In experiments on Cs2HgSn3S8 (P212121), the band gap is 2.72 eV (orthorhombic). orthorhombic Cs2HgSn3S8 [P212121] (r2SCAN+rVV10 optimized structure) was studied in CAM-B3LYP, where its calculated band gap equals 5.23 eV.
Experimentally, Li2In2SiS6 (Cc) has a band gap of 3.61 eV (powder). Within r2SCAN0, monoclinic Li2In2SiS6 [Cc] is found to have a calculated band gap of 4.30 eV.
triclinic Rb2In2(Te4O10)(TeO3)2 [P-1] was studied in HSEsol, where its calculated band gap equals 4.30 eV.
When FeS2 (Pa-3) is measured, the formation enthalpy is -171.5 kJ/mol (pyrite, 298 K). pyrite FeS2 was studied in r2SCAN-L, where its energy of formation equals -0.55 eV per atom.
Within GGA-PBEsol, rhombohedral LuCo3 [R-3m] is found to have a volume of 13.4 Å³ per atom.
As measured, Y2Ti2O7 (Fd-3m) has a = 10.099 Å (293 K, diffraction). pyrochlore Y2Ti2O7 [Fd-3m] was studied in optB86b-vdW, where its lattice constant a equals 10.100 Å.
In experiments on Lu (P63/mmc), the volume is 29.69 Å³/atom (diffraction). hexagonal Lu [P63/mmc] was studied in optB86b-vdW, where its volume equals 27.9 Å³ per atom.
In the lab, HfNiSn (F-43m) shows a volume of 18.77 Å³/atom (diffraction). Within HSE06+D3, HfNiSn half-Heusler is found to have a volume of 17.9 Å³ per atom.
orthorhombic KGaSnSe4 [I222] was studied in r2SCAN+rVV10, where its volume equals 30.3 Å³ per atom.
Within RPA, cubic Ru2TiGe [Fm-3m] (structure relaxed at the r²SCAN level) (remark: from hcp Ti) is found to have an energy of formation of -0.74 eV per atom.
Measurements on ZnO (P63mc) find a = 3.24, c = 5.18 Å (298 K). wurtzite ZnO was studied in GGA-PBE, where its lattice constant a equals 3.279 Å and its lattice constant c equals 5.293 Å.
Measurements on ZrRh3 (Pm-3m) find a = 3.928 Å (Cu3Au-type, zirconium-rich end of homogeneity range). L12 ZrRh3 was studied in r²SCAN, where its lattice constant a equals 3.931 Å.
As measured, Re2O7 (P212121) has a volume of 14.38 Å³/atom (diffraction). orthorhombic Re2O7 [P212121] was studied in HSEsol, where its volume equals 14.9 Å³ per atom.
In experiments on Cs2SO4 (Pnma), the volume is 20.00 Å³/atom (diffraction). Within RPBE, orthorhombic Cs2SO4 is found to have a volume of 24.0 Å³ per atom.
When Ba(IO3)2·H2O (C2/c) is measured, b = 7.981 Å (single crystal, 295 K, single-crystal X-ray diffraction, on the paper's own axes). monoclinic Ba(IO3)2·H2O [C2/c] was studied in vdW-DF-cx, where its lattice constant a equals 13.130 Å, its lattice constant b equals 7.879 Å, its lattice constant c equals 9.058 Å and its cell angle β equals 131.83 degrees.
In experiments on K2Au2SnS4 (P-1), the volume is 26.85 Å³/atom (diffraction). Within GGA-PBE, triclinic K2Au2SnS4 [P-1] is found to have a volume of 29.5 Å³ per atom.
In experiments on La2O3 (P-3m1), the formation enthalpy is -428.7 kcal/mol (hexagonal, 298.15 K). hexagonal La2O3 was studied in r2SCAN0, where its energy of formation equals -3.75 eV per atom.
In the lab, CePt (Cmcm) shows a volume of 23.78 Å³/atom (diffraction). Within LDA, orthorhombic CePt [Cmcm] is found to have a volume of 22.0 Å³ per atom.
Within HSE06+D3, orthorhombic La4Ni3O10 [Cmce] is found to have a net moment of 0.24 μB per atom.
Within HSEsol, stibiocolumbite (NbSbO4) is found to have an electronic permittivity of 5.31.
euclase (BeAlSiO4(OH)) was studied in r2SCAN+D3, where its electronic permittivity equals 2.74.
Within GGA-PBEsol, cubic ScRh3 [Pm-3m] is found to have a net moment of 0.00 μB per atom.
As measured, YPtSb (F-43m) has a band gap of 0.16 eV (high-temperature resistivity). Within DD-r2SCANH, YPtSb [F-43m] (on the r2SCAN structure) (remark: without spin–orbit coupling, which may invert its bands) is found to have a calculated band gap of 0.68 eV.
FeI2 [P-3m1] was studied in optB86b-vdW, where its volume equals 30.1 Å³ per atom.
Experiment gives CrSi (P213) a = 4.629 Å (cubic B20, X-ray diffraction). Within vdW-DF-cx, B20 CrSi is found to have a lattice constant a of 4.563 Å.
As measured, InSb (F-43m) has a = 6.5 Å (zincblende, 300 K, approximate). Within vdW-DF3-opt2, InSb-I is found to have a lattice constant a of 6.573 Å.
Within HSE06, tetragonal RuIn3 [P42/mnm] is found to have an energy of formation of -0.31 eV per atom.
Within vdW-DF2, chalcopyrite ZnSnAs2 [I-42d] is found to have a bulk modulus of 41 GPa.
When HgCdSBr (orthorhombic) is measured, the band gap is 2.41 eV. Within r2SCAN+D4, orthorhombic HgCdSBr [Cmmm] is found to have a calculated band gap of 0.00 eV.
Measurements on KI (Fm-3m) find a C44 of 3.73 GPa (NaCl type, single crystal, 298 K). Within GGA-PBEsol, NaCl-type KI is found to have an elastic constant C33 of 29.7 GPa, an elastic constant C44 of 3.5 GPa and an elastic constant C66 of 3.5 GPa.
Within rev-vdW-DF2, inverse spinel NiFe2O4 [Imma] is found to have a lattice constant a of 5.842 Å, a lattice constant b of 5.896 Å and a lattice constant c of 8.233 Å.
In experiments on ScPO4 (I41/amd), the volume is 10.43 Å³/atom (diffraction). Within r²SCAN, zircon-type ScPO4 [I41/amd] is found to have a volume of 10.5 Å³ per atom.